Calculated properties

Calculations on CaTe (P63/mmc, hexagonal) (at 1.5 GPa, started as wurtzite) with QSGW yield a calculated band gap of 3.91 eV. Measurements on CaTe (Fm-3m) at ambient pressure find an optical gap of 4.1 eV.
Calculations on ordered Sn0.75Ge0.25O2 (R-3, rhombohedral) with DFT-PBEsol yield a lowest optical phonon at the zone centre (negative if imaginary) of 84.52 cm⁻¹, a mean lattice thermal conductivity at 300 K of 9.404 W/(m K), a lattice thermal conductivity across the c axis at 300 K of 9.395 W/(m K), a lattice thermal conductivity along the c axis at 300 K of 9.423 W/(m K) and a mean lattice thermal conductivity at 300 K with a single isotope of each element of 9.609 W/(m K).
Calculations on Rb2MnI5Br (I4mm, tetragonal) with hybrid DFT (HSE06) yield an energy of formation of -1.07 eV/atom.
Calculations on TiRuRhSn (F-43m, cubic) with DFT (LDA) yield an energy of formation of -0.59 eV/atom.